tetragonal BaCuAl$_{3}$ (I4mm) / LDA / density of states within about 0.2 eV of the Fermi level: 0.453 states/eV per atom
monoclinic Pb$_{5}$Se$_{4}$Te (C2/m) / r²SCAN / formation energy: -0.6 eV per atom
tetragonal V$_{2}$In (I4/mmm), uniaxially strained by -1.5% along [001] / TM / density of states within about 0.2 eV of the Fermi level: 0.736 states/eV per atom / mean Fermi velocity: 3.316 10⁵ m/s
tetragonal In$_{4}$N$_{2}$PAs (P$\bar{4}$2m) / r²SCAN / volume: 21 Å³ per atom
hexagonal Al$_{3}$PAs$_{2}$ (P6$_{3}$mc), uniaxially strained by -1% along [1$\bar{1}$00] / sX-LDA / computed smallest direct gap: 2.224 eV
LiCo2P2 (I4/mmm) / r²SCAN+rVV10 / formation energy: -0.6 eV per atom
hexagonal Ca$_{2}$PdAgP$_{2}$ (P$\bar{6}$m2), lattice fixed to that of Ca$_{2}$PdCuP$_{2}$ / r²SCAN / mean distance to the nearest neighbour: 2.573 Å / mean distance from the Ag site to its 3 nearest neighbours: 2.329 Å
tetragonal TiNb$_{2}$Ga (P4$_{2}$/mmc) / MACE-MPA-0 (machine-learned potential) / formation energy: -0.2 eV per atom
V2NiPd5 (I4/mmm) / SevenNet-l3i5 (machine-learned potential) (remark: without LO-TO splitting) / highest zone-center phonon frequency: 255 cm⁻¹
rhombohedral CaZrN$_{2}$ (R$\bar{3}$m), under 4 GPa pressure / PBEsol (remark: without LO-TO splitting) / highest zone-center phonon frequency: 618 cm⁻¹
orthorhombic Sc$_{2}$BiSbO$_{8}$ (Immm) / PBEsol / formation energy: -2.2 eV per atom
trigonal GaAl$_{2}$N$_{3}$ (P3m1), under 1.5 GPa pressure / HSE06 / computed smallest direct gap: 4.402 eV [experiment: GaAl2N3 (alloy, P63mc): band gap 4.87 eV (film, optical transmittance and reflectance)]
monoclinic Ti$_{2}$Fe$_{3}$S$_{4}$ (Cm) / PET-OMat-S (machine-learned potential) / formation energy: -0.7 eV per atom
rhombohedral Cs$_{2}$KInCl$_{6}$ (R$\bar{3}$) / r²SCAN (remark: doubtful: the cell and its end members may not have kept one structure) / energy of mixing from K3InCl6 and Cs3InCl6 in the R-3 structure: -32.49 meV/atom
orthorhombic nickel monoboride (NiB) (Pnma) / PBEsol+DMFT / largest lasting moment of a d shell in the paramagnet: 0.039 μB / largest instantaneous moment of a d shell: 1.055 μB / mass enhancement of the quasiparticles: 1.188
V5RuGa2 (P-4m2) / HSE06 / volume: 13 Å³ per atom
monoclinic ZrWSn$_{2}$Se$_{6}$S$_{2}$ (C2/m) / PBEsol / bulk modulus: 31 GPa
orthorhombic CoCuAu$_{8}$ (Cmmm) / SOGGA (remark: not the ground state) / net magnetic moment: 0.2 μB per atom
V4InSiC2 (P-6m2), on the lattice of V4InGaC2 / r²SCAN / mean distance to the nearest neighbour: 2.216 Å / mean distance from the Si site to its 12 nearest neighbours: 2.776 Å
tetragonal Ag$_{3}$AuAl$_{4}$ (P4/mmm) / PBEsol / density of states within about 0.2 eV of the Fermi level: 0.263 states/eV per atom
SrMgCu2Ag2 (P-3m1) / PBEsol / density of states within about 0.2 eV of the Fermi level: 0.401 states/eV per atom / shear modulus (Hill average): 19.45 GPa / Young's modulus (Hill average): 52.61 GPa / elastic constant C11: 106.3 GPa / elastic constant C12: 75.37 GPa / elastic constant C13: 31.38 GPa
Al2Se3 (R-3) / LAK / volume: 21 Å³ per atom [experiment: Al2Se3 (Cc): volume 24.63 Å³/atom (diffraction)]
rhombohedral ZrSn$_{3}$S$_{6}$Se$_{2}$ (R$\bar{3}$m) / HSE06 / computed band gap: 1.3 eV
Sr2Ca2IBr7 (Cm) / rev-vdW-DF2 / formation energy: -2.3 eV per atom
tetragonal Ti$_{5}$Fe (P4/mmm) / HSE06 / volume: 16 Å³ per atom
rock-salt SrO (Fm-3m), -2.4% uniaxial strain along [111], other dimensions held / r²SCAN / static dielectric constant: 16 [experiment: unstrained SrO (Fm-3m): static permittivity 13.3 (273 K, at 2 MHz)]
rhombohedral Hg$_{5}$S$_{4}$Se (R3m) / Stillinger-Weber (force field) / bulk modulus: 65 GPa
Ruddlesden-Popper Sr3Fe2O6 (I4/mmm) / rigid-ion Morse (force field) (remark: not the ground state; without LO-TO splitting) / highest zone-center phonon frequency: 644 cm⁻¹
tetragonal Al$_{4}$La (I4/mmm), lattice fixed to that of Mg$_{4}$La / PBEsol / computed band gap: 0.0 eV
tetragonal Ta$_{3}$Au$_{2}$ (I4/mmm) / EAM (force field) (remark: doubtful: it relaxed to a cell whose proportions differ from the given one's by over 8%) / shear modulus (Hill average): 43.40 GPa / Young's modulus (Hill average): 119.3 GPa / elastic constant C11: 193.6 GPa / elastic constant C12: 138.3 GPa / elastic constant C13: 144.8 GPa / elastic constant C33: 185.1 GPa
LiAgIn2S4 (I-4) / LAK (remark: doubtful: it includes the strain energy of another functional's geometry) / formation energy: -1.0 eV per atom
orthorhombic In$_{4}$Sb$_{3}$Se (Pmm2) / PBEsol / lowest optical phonon at the zone centre (negative if imaginary): 16.87 cm⁻¹